First-principles data

crystal; symmetry; case; functional; calculated bandgap [eV]; observed
wurtzite gallium phosphide; P6_3mc; uniaxial ε_[11-20] = +1.6%, ε_⊥ = 0; GLLB-SC; 2.03; GaP (P63mc): band gap 2.19 eV (nanostructure, film, 10 K, photoluminescence excitation)